First-principles data

## YPdCu (Cmcm), (130) surface
learned potential, on a structure that it relaxed and DFT didn't results
adsorption energy of C by a learned potential, on a structure that it relaxed and DFT didn't: 2.915 eV
adsorption energy of CH3 by a learned potential, on a structure that it relaxed and DFT didn't: 0.41 eV
adsorption energy of C less that of CH3 by a learned potential, on a structure that it relaxed and DFT didn't: 2.51 eV

## Mg4Ag3Sn (R-3m)
r2SCAN results
net magnetic moment: 0.00 μB per atom

## Hf36GaSn18P17 (P-3m1)
r2SCAN results
density: 10.28 g/cm³
energy above competing phases: 65 meV/atom
cohesive energy: 5.69 eV/atom
states at Fermi level: 0.66 per eV per atom

## Y3NbO7 (C2221)
HSE06 results
net magnetic moment: 0.00 μB per atom

## Ba5In4Bi5 (P4nc), (103) surface
r2SCAN+rVV10 results
surface energy: 0.60 J/m²

## CaLaGa (P63/mmc)
r2SCAN results
formation energy: -0.52 eV per atom

## Ba2VSe4 (P21/m)
r2SCAN results
formation energy: -1.74 eV per atom

## CaTe (F-43m)
HSE06 results
net magnetic moment: 0.00 μB per atom

## Ra3WN4 (Pbca)
r2SCAN results
bulk modulus: 46 GPa

## MgNiO2 (I41/amd)
r2SCAN+U results
calculated band gap: 3.85 eV

## VMo4Si3 (I4/mcm), (001) surface
BEEF-vdW, on RPBE's structures results
adsorption energy of H by BEEF-vdW: -0.70 eV
adsorption energy of Cl by BEEF-vdW: -2.22 eV
adsorption energy of H less that of Cl by BEEF-vdW: 1.52 eV

## KBS2 (R-3c)
r2SCAN+rVV10 results
formation energy: -1.01 eV per atom

## Ti4NH3 (R-3m), (0001) surface
RPBE results
remark: on the Ti side of (0001), nearest to Ti
barrier to splitting gaseous N2 in RPBE: 0.03 eV

## Sc2BiTe (Pbcm), (210) surface
r2SCAN+rVV10 results
work function: 4.21 eV

## orthorhombic Sr2Si
r2SCAN+rVV10 results
formation energy: -0.48 eV per atom
observed: formation enthalpy -119.1 kJ/mol (powder, 298 K, Knudsen effusion mass spectrometry and weight loss)

## VS3 (P21/m)
r2SCAN+rVV10 results
exfoliation energy: 22.1 meV/Å²